According to r2SCAN meta-GGA, neutral interstitial Ta in C₃Ta₂TiV (R3m) (calculated in a cell of 28 atoms) has a density of electronic states g(E) within roughly 0.4 eV on either side of the Fermi level of 0.437 states/eV per atom.

At the HSEsol level, AlAu(0001) surface (P6₃/mcm) (4.8-Å-thick slab) (remark: doubtful) shows a work function of 4.61 eV.

At the PET-MAD-S 1.6 (machine-learned potential) level, AsGaRa(112̄0) surface (P3m1) (13.1-Å-thick slab) shows a surface energy γ of 0.38 J/m^2.

At the r2SCAN+D3(BJ) level, AgAu₂(100) surface (Cmcm) (8.2-Å-thick slab) shows a calculated E_gap of 0.00 eV.

According to PET-MAD-S 1.6 (machine-learned potential), WRh2 (I41/amd) has a volume of 14.3 A^3/atom.

At the HSE06 hybrid DFT level, the (100) surface of SnGe2Se2Te (Cmc21) (8.7 Å film) shows an IP of 4.84 eV.

At the WC level, Br₆CsMn₂Rb (P6̄m2) (remark: not the ground state) shows a me* of 1.33 m₀.

At the BEEF-vdW level, a Zn-on-Cu substitution in Al₈Cu₃Ru (Pm3̄m) (substituted fraction x = 1/6) shows a density of electronic states g(E) within roughly 0.4 eV on either side of the Fermi level of 0.413 states/eV per atom.

According to GGA-PBEsol, a Br-on-N substitution in marcasite-type N₂Ru (substituted fraction x = 1/16) has a density of electronic states g(E) within roughly 0.4 eV on either side of the Fermi level of 0.451 states/eV per atom.

At the HSE06 hybrid DFT level, Fe₉S₈ (Fm3̄m) shows a calculated E_gap of 0.00 eV.

At the r2SCAN meta-GGA level, MoTa₆W₅(010) surface (Immm) (13.6-Å-thick slab) shows a density of electronic states g(E) within roughly 0.2 eV on either side of the Fermi level of 0.775 states/eV per atom.

According to SOGGA, In₃La₅ (I4/mcm) (remark: doubtful: it includes the strain energy of another functional's geometry) has a formation energy from the elements of -0.39 eV/atom.

According to PET-OMat-S (machine-learned potential), C₇Mo₃Si₄ (R3m) has a bulk elastic modulus of 206 GPa.

At the r2SCAN meta-GGA level, CdCo₃N (Pm3̄m) shows a unit cell dimension a of 3.821 Å. When it is measured, a = 3.842 Å (diffraction).

At the rev-vdW-DF2 level, a 2D sheet of SbSe₂ (C2/m) (2-layer stack) shows an IP of 5.23 eV.

According to TM, the (001) surface of KAt (Fm-3m) (14.4 Å film) has a conduction band minimum below the vacuum level of 2.08 eV.

According to r2SCAN+SOC, Li substituting for Cu in Ir7Cu (Fm-3m) (1 in 4) has a density of electronic states g(E) within roughly 0.4 eV on either side of the Fermi level of 1.019 states/eV per atom.

At the PET-OMat-S (machine-learned potential) level, ErVO4 (I41/a) shows a volume of 11.9 A^3/atom. In experiments on ErVO4 (I41/amd), the volume is 13.17 Å³/atom (diffraction).

At the HSE06 hybrid DFT level, FO₃ScSr₂ (P4/nmm) shows a calculated largest spacing between adjacent energy levels near the Fermi level of 5.223 eV and a calculated energy of the lowest unoccupied state relative to the highest occupied state of 5.223 eV. Experimentally, FO3ScSr2 (K2MgF4-type layered perovskite, I4/mmm) has a band gap of 5.38 eV (powder, diffuse reflectance spectroscopy).

According to r2SCAN+D3(BJ), Rh4Al (I4/m) has a density of electronic states g(E) within roughly 0.4 eV on either side of the Fermi level of 0.886 states/eV per atom.

At the r2SCAN meta-GGA level, a Si-on-P substitution in tetragonal H₆NO₄P (substituted fraction x = 1/4) shows a unit cell dimension a of 7.480 Å, a unit-cell edge length c of 7.643 Å, an average nearest-neighbor distance at the 4-coordinate dopant site of 1.631 Å and a change in cell volume per atom of 4.116 %.

According to GGA-PBEsol, AuBiSn₂ (R3m) (remark: without LO-TO splitting) has an ω_max(Γ) of 124 cm^-1.

According to r2SCAN+rVV10, a Cu-on-Ni substitution (next to 1 Ge and 11 Ni) in GeNi₈ (I4/mmm) (substituted fraction x = 1/24) has a density of electronic states g(E) within roughly 0.4 eV on either side of the Fermi level of 1.027 states/eV per atom, a spin polarization near the Fermi level of -57.80 %, a total magnetization of the cell of 11.12 Bohr magnetons and a largest local magnetic moment (spin contribution) of 0.597 Bohr magnetons.

At the SCAN level, Fe₆SiSn₂ (P6̄2m) shows a formation energy from the elements of 0.05 eV/atom.

At the GGA-PBEsol level, HfS₃SeSn(110) surface (Imm2) (15.6-Å-thick slab) shows an IP of 6.02 eV.

According to r2SCAN meta-GGA, Ge₄NiPd₂(101̄1) surface (R3̄m) (9.9-Å-thick slab) has a work function of 4.67 eV.

At the TASK level, FePd₄Pt₄ (C2/m) shows a net magnetic moment μ of 0.66 μ_B/atom.

At the r2SCAN+SOC level, an As-on-N substitution in Ba₂CuNPd (P4/mmm) (substituted fraction x = 1/6) shows a density of electronic states g(E) within roughly 0.4 eV on either side of the Fermi level of 0.246 states/eV per atom.

At the r2SCAN meta-GGA level, the (0001) surface of Fe3Co4Ge2 (P-3m1) (14.8 Å film) shows a ⟨dNN⟩ of 2.392 Å, an extent of the slab's atomic coordinates along the surface normal of 13.71 Å and a shortest interatomic contact of 2.327 Å.

At the r2SCAN meta-GGA level, IrSbTe(001) surface (P2₁3) (9.6-Å-thick slab) shows an IP of 4.89 eV.

According to r2SCAN meta-GGA, AlBi₂Ga(110) surface (I4̄2d) (6.7-Å-thick slab) has a surface energy γ of 0.46 J/m^2.

At the r2SCAN+D3(BJ)-ATM level, a Na-on-Al substitution in calcium titanate-type Al₂MgO₄ (dopant: Na, 12.5%) shows a calculated largest spacing between adjacent energy levels near the Fermi level of 5.185 eV and a calculated energy of the lowest unoccupied state relative to the highest occupied state of 0.290 eV.